Calculations on tetragonal Tl<sub>2</sub>GeBrCl<sub>3</sub> (space group I4mm) with r²SCAN + SOC yield a r2SCAN gap with the coupling of 1.44 eV. With r²SCAN + SOC, we obtain for tetragonal strontium mercury fluoride (Sr<sub>4</sub>HgF<sub>10</sub>) (space group I4/m) a r2SCAN gap with the coupling of 4.09 eV. With r²SCAN + SOC, we obtain for monoclinic K<sub>4</sub>AuICl<sub>2</sub> (space group P2/m) a r2SCAN gap with the coupling of 3.33 eV. With r²SCAN + SOC, we obtain for aluminate sodalite Sr<sub>4</sub>Al<sub>6</sub>O<sub>12</sub>S a r2SCAN gap with the coupling of 3.76 eV. With r²SCAN + SOC, we obtain for tetragonal lithium magnesium scandium oxide (LiMg<sub>6</sub>ScO<sub>8</sub>) (space group P4/mmm) a r2SCAN gap with the coupling of 4.69 eV. With r²SCAN + SOC, we obtain for tetragonal silver gallium sulfide (AgGa<sub>5</sub>S<sub>8</sub>) (space group P-42m) a r2SCAN gap with the coupling of 1.64 eV. With r²SCAN + SOC, we obtain for monoclinic TlInCr<sub>2</sub>O<sub>8</sub>·2H<sub>2</sub>O (space group C2/m) a r2SCAN gap with the coupling of 2.45 eV. With r²SCAN + SOC, we obtain for triclinic C<sub>6</sub>H<sub>8</sub>BaO<sub>10</sub>S<sub>2</sub> (space group P-1) a r2SCAN gap with the coupling of 3.56 eV. Calculations on monoclinic Ge<sub>3</sub>Se<sub>2</sub>I<sub>2</sub> (space group C2/m) with r²SCAN + SOC yield a r2SCAN gap with the coupling of 0.83 eV. With r²SCAN + SOC, we obtain for Rb3VS4 (space group Pnma) a r2SCAN gap with the coupling of 1.98 eV. Calculations on tetragonal barium tin phosphide (Ba<sub>4</sub>SnP<sub>4</sub>) (space group P4<sub>2</sub>/nmc) with r²SCAN + SOC yield a r2SCAN gap with the coupling of 0.65 eV. Calculations on Pb8O3(B2O5)(BO3)2 (space group Aea2) with r²SCAN + SOC yield a r2SCAN gap with the coupling of 2.83 eV. Calculations on RbCu2TaSe4 (space group Ama2) with r²SCAN + SOC yield a r2SCAN gap with the coupling of 1.90 eV. With r²SCAN + SOC, we obtain for LaY3O6 (space group Ia-3) a r2SCAN gap with the coupling of 4.49 eV. With r²SCAN + SOC, we obtain for monoclinic potassium gallium sulfide (K<sub>3</sub>GaS<sub>3</sub>) (space group P2<sub>1</sub>/c) a r2SCAN gap with the coupling of 3.49 eV. With r²SCAN + SOC, we obtain for orthorhombic yttrium tungsten boride (YWB<sub>4</sub>) (space group Pbam) a r2SCAN gap with the coupling of 0.29 eV. With r²SCAN + SOC, we obtain for tetragonal potassium bismuth fluoride (KBi<sub>4</sub>F<sub>13</sub>) (space group I-4) a r2SCAN gap with the coupling of 4.92 eV. Calculations on orthorhombic strontium calcium sulfide (SrCa<sub>2</sub>S<sub>3</sub>) (space group Immm) with r²SCAN + SOC yield a r2SCAN gap with the coupling of 2.81 eV. Calculations on triclinic C<sub>4</sub>H<sub>2</sub>Cl<sub>2</sub>O<sub>3</sub> (space group P-1) with r²SCAN + SOC yield a r2SCAN gap with the coupling of 3.72 eV. Calculations on tetragonal sodium calcium bismuth hydride (Na<sub>2</sub>CaBiH) (space group P4/mmm) with r²SCAN + SOC yield a r2SCAN gap with the coupling of 0.29 eV. With r²SCAN + SOC, we obtain for trigonal Rb<sub>3</sub>Sb<sub>2</sub>Br<sub>9</sub> (space group P-3m1) a r2SCAN gap with the coupling of 1.87 eV. Measurements on it find an optical gap of 2.48 eV (at an unstated temperature). Calculations on rhombohedral Sb<sub>2</sub>TeS<sub>2</sub> (space group R-3m) with r²SCAN + SOC yield a r2SCAN gap with the coupling of 0.82 eV. With r²SCAN + SOC, we obtain for monoclinic SrS<sub>4</sub>O<sub>13</sub> (space group C2/c) a r2SCAN gap with the coupling of 5.73 eV. With r²SCAN + SOC, we obtain for orthorhombic YNbO<sub>2</sub>(TeO<sub>3</sub>)<sub>2</sub> (space group Cmce) a r2SCAN gap with the coupling of 2.96 eV. With r²SCAN + SOC, we obtain for p-dichlorobenzene (C<sub>6</sub>H<sub>4</sub>Cl<sub>2</sub>) (space group P2<sub>1</sub>/c) a r2SCAN gap with the coupling of 4.10 eV. With r²SCAN + SOC, we obtain for triclinic PbCl<sub>6</sub>F<sub>2</sub> (space group P-1) a r2SCAN gap with the coupling of 1.01 eV. With r²SCAN + SOC, we obtain for rhombohedral Fr<sub>6</sub>PoO<sub>6</sub> (space group R-3) a r2SCAN gap with the coupling of 1.56 eV. With r²SCAN + SOC, we obtain for SnB12H12 (space group C2/c) a r2SCAN gap with the coupling of 3.64 eV. Calculations on C12H16Cl4N2O6Pt (space group P-1) with r²SCAN + SOC yield a r2SCAN gap with the coupling of 1.33 eV. Calculations on FrAlP2S7 (space group C2) with r²SCAN + SOC yield a r2SCAN gap with the coupling of 2.95 eV. Calculations on cubic HfP<sub>2</sub>O<sub>7</sub> (space group Pa-3) with r²SCAN + SOC yield a r2SCAN gap with the coupling of 5.96 eV. Calculations on monoclinic MgGeSiO<sub>5</sub> (space group C2/c) with r²SCAN + SOC yield a r2SCAN gap with the coupling of 4.44 eV.